Simulation summary

With PET-OMat-S (machine-learned potential), we obtain for cubic Mg2Si (space group Fm-3m) an average volume per atom of 22 Å^3/atom. As measured, it has a volume of 21.22 Å³/atom (diffraction).
With r²SCAN-L, we obtain for TaMn2S6 (space group C2/m) a magnetic moment per atom of 0.6 μB/atom.
Calculations on hexagonal AlTaTiC (space group P6_3mc) with r2SCAN yield a phonon contribution to the basal-plane electrical resistivity at 300 K of 14.82 μΩ cm, a phonon resistivity ρph parallel to c at T = 300 K of 17.30 μΩ cm, an electron-phonon coupling constant λ of 0.211 and a mean free path le of conduction electrons at 300 K of 12.35 nm.
Calculations on zinc-blende GaSb (space group F-43m) (+1.2% shear strain between [001] and [110]) with PET-MAD-S 1.6 (machine-learned potential) yield a lowest optical-branch frequency at the BZ center (negative for an imaginary mode) of 220.6 1/cm.
Calculations on Al5Sn (space group Cmmm) with r²SCAN+D3(BJ) yield a near-Fermi-level density of states (DOS, window half-width ≈ 0.2 eV) of 0.390 states/eV per atom.
With r2SCAN, we obtain for rhombohedral ZnGaInO4 (space group R3m) (biaxially strained by -3% in the (0001) plane) an E_strain of 21.67 meV/atom and a ⟨σ∥⟩ (tension positive) of -10.26 GPa.
Calculations on Cs2CoClF5 (space group I4mm) with r2SCAN (remark: doubtful: the run may have ended in a false, metastable or unconverged electronic or spin state) yield an E_form of -2.3 eV per atom.
Calculations on double perovskite Sr2AlTaO6 (space group Fm-3m) (at 2 GPa) with PBEsol yield a lowest optical-branch frequency at the BZ center (negative for an imaginary mode) of -51.12 1/cm.
Calculations on Ba2AuAlO4 (space group P4/mmm) with MACE-MPA-0 (machine-learned potential) yield a bulk modulus of 93 GPa.
With r2SCAN, we obtain for orthorhombic HgCd2S2Se (space group Imm2) a lowest optical-branch frequency at the BZ center (negative for an imaginary mode) of 28.08 1/cm.
With PBEsol, we obtain for monoclinic LuAcNa2Te4 (space group P2/m) a transverse elastic wave velocity in the polycrystal of 1.688 km s⁻¹ and a Debye temperature from elastic constants of 174.5 K.
With r2SCAN, we obtain for antiperovskite Co3ZnN a calculated VBM–CBM gap of 0.0 eV.
Calculations on GeSn9 (space group R3m) (-1.5% biaxial strain in the (0001) plane) with r2SCAN yield an average volume per atom of 33 Å^3/atom.
Calculations on rhombohedral Ti2CS (space group R3m) with OFR2 (remark: doubtful: the average over energy may be far from the value at the Fermi level itself, and can even change the other way) yield a near-Fermi-level density of states (DOS, window half-width ≈ 0.2 eV) of 0.171 states/eV per atom.
With PBE0-1/3, we obtain for trirutile Bi2MgO6 (+2% uniaxial deformation along [001]) a calculated VBM–CBM gap of 2.2 eV. Experimentally, unstrained Bi2MgO6 (P42/mnm) has an optical gap of 1.61 eV (diffuse reflectance).
With PET-OMAD-S (machine-learned potential), we obtain for AgAl4 (space group R-3m) (+2% uniaxial strain along [11-20], other dimensions held) (remark: without LO-TO splitting) a top zone-centre optical mode of 313 1/cm.
Calculations on Ti2N (space group P-3m1) with PBEsol yield an average volume per atom of 12 Å^3/atom. Experimentally, Ti2N (I41/amd) has a volume of 12.58 Å³/atom (diffraction).
Calculations on orthorhombic AgW5 (space group Cmmm) with LDA (remark: doubtful: it includes the strain energy of another functional's geometry) yield an E_form of 0.5 eV per atom.
With vdW-DF, we obtain for monoclinic Mg6S5Te (space group Cm) an electron band mass of 0.26 m₀.
With HSE06, we obtain for orthorhombic ordered In0.5Ga0.5Sb (space group Pmn2_1) a calculated VBM–CBM gap of 0.3 eV. As measured, In0.5Ga0.5Sb (alloy, F-43m) has a band gap of 0.34 eV.
Calculations on NaAlSTe (space group I212121) with PBEsol yield a bulk modulus of 26 GPa.
Calculations on Na2PbGeTe2Se2 (space group Fmm2) with PBEsol yield an electron band mass of 0.48 m₀.
Calculations on rhombohedral WNbHfC2 (space group R3m) with HSEsol yield a calculated VBM–CBM gap of 0.0 eV.
With PBEsol, we obtain for HfVAl (space group P4/nmm) a lowest optical-branch frequency at the BZ center (negative for an imaginary mode) of 94.28 1/cm.